Simulation summary

1. PbSnF4 (#38): HSE06 hybrid DFT (remark: doubtful: it relaxed to a cell whose proportions differ from the given one's by over 8%) volume 19 Å³ per atom
2. ordered CaHf0.5Zr0.5Sb0.5P1.5 (#6): HSE06 hybrid DFT volume 23 Å³ per atom
3. Sn2SiS2Se4 (P3m1): r2SCAN+rVV10 volume 24 Å³ per atom
4. NbIr (P4/mmm), -1.6% biaxial strain in the (110) plane: vdW-DF-cx volume 16 Å³ per atom [lab value: unstrained NbIr (P4/mmm): volume = 15.66 Å³/atom (diffraction)]